| formula | symmetry | system | method | remark | result | observed |
|---|---|---|---|---|---|---|
| Hf<sub>3</sub>Zr<sub>3</sub>Al<sub>6</sub>C<sub>10</sub> (hafnium zirconium aluminum carbide) | P-3m1 | uniaxial strain ε = -3% along [0001] | PET-OMAD-S (machine-learned potential) | - | total energy per atom referenced to zero strain 11.07 meV per atom; uniaxial tensile stress (negative in compression) -10.16 GPa | - |
| K6 O7 Si2 | P2<sub>1</sub>/c | uniaxial strain ε = +2.4% along [010] | r²SCAN | - | a-axis lattice constant 6.398 Å; b lattice parameter 9.083 Å; lattice parameter c 10.77 Å; ρ 2.613 g/cm^3; mean NN distance 2.058 Å; shortest Si nearest-neighbour distance 1.625 Å | - |
| GaAlSb<sub>2</sub> (gallium aluminum antimonide) | Cm | - | RPBE | doubtful | electron band mass 0.04 mₑ | - |
| PbCd<sub>3</sub>Se<sub>4</sub> (lead cadmium selenide) | Cm | biaxially strained by -2.4% in the (100) plane | LDA | doubtful: the k-points may have missed a band edge, or a crossing of bands | electron band mass 0.36 mₑ | - |
| PbTiO<sub>3</sub> (lead titanium oxide) | Amm2 | - | GW (G0W0 from PBE) | - | theoretical electronic band gap 4.0 eV | - |
| Ga8 P7 Sb1 | Cm | - | PET-OMat-S (machine-learned potential) | - | lowest optical phonon frequency at Γ (imaginary shown as negative) 42.79 cm-1 | - |
| Ge1 Si3 | C2 | biaxially strained by -3% in the (001) plane | GGA-PBEsol | - | largest Ge–ligand distance in the first coordination shell 2.441 Å; (001) out-of-plane strain 2.035 % | - |
| TiNbSi<sub>4</sub> (titanium niobium silicide) | Pmma | - | PET-OMat-S (machine-learned potential) | - | average volume per atom 15 Å³ per atom | - |
| SnSe (tin selenide) | F-43m | - | WC | - | theoretical electronic band gap 0.0 eV | SnSe (orthorhombic layered (GeS type), Pnma): band gap 0.8 eV (single crystal, 300 K, optical reflectance) |
| BaZrFe<sub>4</sub>P<sub>4</sub> (barium zirconium iron phosphide) | C2/m | biaxially strained by +1.6% in the (100) plane | revTPSS | - | density of states within about 0.2 eV of the Fermi energy 0.597 states/eV per atom | - |
| NaAs | P212121 | at 4 GPa | GGA-PBEsol | - | a-axis lattice constant 5.711 Å; ρ 3.839 g/cm^3; mean NN distance 2.617 Å; shortest Na nearest-neighbour distance 2.799 Å; largest Na–ligand distance in the first coordination shell 3.110 Å; volume change -11.29 % | - |
| Fe2NiCu2 | Immm | - | EAM (force field) | - | bulk modulus B<sub>0</sub> 135 GPa | - |
| Cu2Co3Ni3 | R-3m | - | EAM (force field) | - | elastic stiffness c11 219.6 GPa; elastic stiffness c12 93.92 GPa; elastic stiffness c13 55.91 GPa; elastic stiffness c33 260.4 GPa; elastic stiffness c44 24.54 GPa | - |
| Ga2PAs | F-43m | - | B3LYP | doubtful: it includes the strain energy of another functional's geometry | total energy with respect to the P-4m2-ordered phase 1.482 meV per atom | - |
| Ge3 O8 Ti1 | C2/m | keeping the SnGe<sub>3</sub>O<sub>8</sub> lattice | rev-vdW-DF2 | - | electron band mass 1.07 mₑ | - |
| C5 Si4 Sn1 | P3m1 | biaxially strained by -0.8% in the (0001) plane | PET-OMAD-S (machine-learned potential) | - | total energy per atom referenced to zero strain 2.342 meV per atom; avg. in-plane stress (+ = tension) -4.084 GPa | - |
| K<sub>5</sub>LiSe<sub>3</sub> (potassium lithium selenide) | P-62m | - | r²SCAN | doubtful | hole conductivity effective mass (directional harmonic mean) 2.481 mₑ | - |
| Ag<sub>8</sub>S (silver sulfide) | F-43m | - | MACE-MPA-0 (machine-learned potential) | - | average volume per atom 21 Å³ per atom | - |
| B1 LiH | - | uniaxial strain ε = +2% along [111] | LDA | - | average volume per atom 8 Å³ per atom | unstrained LiH (Fm-3m): volume 8.16 Å³/atom (diffraction) |
| PbCaHf<sub>2</sub>O<sub>6</sub> (lead calcium hafnium oxide) | P4/mmm | - | B3LYP | - | theoretical min. direct gap 5.093 eV | - |
| intermetallic RhCuAl | P3m1 | 9 GPa | GGA-PBEsol | without LO-TO splitting | highest optical phonon frequency at Γ 393 cm-1 | - |
| Mo6AlSn | Pm-3 | - | LDA | - | average volume per atom 15 Å³ per atom | - |
| Cr1 Nb1 O6 Sn1 Sr1 | F-43m | - | GGA-PBE | not the ground state | largest atomic spin magnetic moment 2.651 Bohr magnetons | - |
| MnP-type FeAs | Pnma | +1.6% biaxial strain in the (001) plane | GGA-PBEsol | - | largest atomic spin magnetic moment 0.999 Bohr magnetons; avg. in-plane stress (+ = tension) 4.585 GPa | unstrained FeAs (MnP type, Pnma): ordered moment 0.5 μB (for Fe, double-helical magnetic order) |